crystal; space group; system; functional; result; measured
ZnMgO₂; P3m1, #156; (0001) biaxial strain, ε = +3.6%; PBE; "lattice constant a 3.416 Å; lattice constant c 9.939 Å; density 4.024 g/cm³; mean distance to the nearest neighbour 2.022 Å; shortest distance from Zn to its first shell of neighbours 2.026 Å; longest distance from Zn to its first shell of neighbours 2.045 Å"; -
tetradymite-type Sb₂SeTe₂; -; +1.5% shear, axes [11-20] and [0001]; PBE+D3(BJ); "energy relative to the unstrained cell 0.656 meV/atom; shear stress 0.472 GPa"; -
HgCd₄Se₂Te₃; Imm2, #44; (100) biaxial strain, ε = +1%; PBEsol; volume 32.1 Å³/atom; -
hafnium titanate (HfTiO₄); I-4m2, #119; (001) biaxial strain, ε = -1%; PBEsol; "energy relative to the unstrained cell 2.348 meV/atom; mean in-plane stress, positive in tension -2.834 GPa"; -
ZrTe2; P-3m1; +1.5% biaxial strain in the (0001) plane; LDA; "density of states within about 0.2 eV of the Fermi level 0.323 states/eV per atom; mean Fermi velocity 5.147 10⁵ m/s; energy relative to the unstrained cell 3.572 meV/atom; mean in-plane stress, positive in tension 1.335 GPa"; -
MoZrSe₃Te; P3m1, #156; -; LDA; density of states within about 0.2 eV of the Fermi level 0.417 states/eV per atom; -
elemental ruthenium (Ru); Fm-3m, #225; -; r2SCAN; "density of states within about 0.2 eV of the Fermi level 1.036 states/eV per atom; mean Fermi velocity 7.106 10⁵ m/s"; -
2H-CuAlO2; P63/mmc; at 10 GPa; rigid-ion Morse (force field); volume 9.3 Å³/atom; CuAlO2 (P63/mmc) at ambient pressure: volume 9.99 Å³/atom (diffraction)
Ga₇NiLaEu; P4mm, #99; -; PBE+U; calculated gap between filled and empty bands at the mesh's k-points, which can be wider than the band gap (0 if under 0.1 eV) 0.00 eV; -
lithium metathiogermanate (Li₂GeS₃); Cc, #9; +1.12% shear, axes [001] and [010]; PBE; "energy relative to the unstrained cell 0.188 meV/atom; shear stress 0.260 GPa"; -
monostrontium ruthenate (SrRuO₃); Imma, #74; -; PBE; "lattice constant a 5.567 Å; lattice constant b 7.877 Å; lattice constant c 5.661 Å; density 6.333 g/cm³; mean distance to the nearest neighbour 2.100 Å"; SrRuO3 (orthorhombic perovskite, Pnma): density 6518 kg/m³
Ni₃Pd₃GeSi₂; P-6, #174; -; LDA; density of states within about 0.2 eV of the Fermi level 0.250 states/eV per atom; -
ZrCdMgGeO₆; R3, #146; -; PBE0@PBE; calculated band gap 5.51 eV; -
hcp elemental iron; P6₃/mmc, #194; (0001) biaxial strain, ε = +0.5%; PBE; "density of states within about 0.2 eV of the Fermi level 1.193 states/eV per atom; mean Fermi velocity 3.744 10⁵ m/s"; -
InYN₂; P3m1, #156; -; PBEsol; calculated band gap 0.48 eV; -
GaInCu₂O₄; C2/m, #12; under an applied pressure of 2.5 GPa; r2SCAN; volume 12.1 Å³/atom; -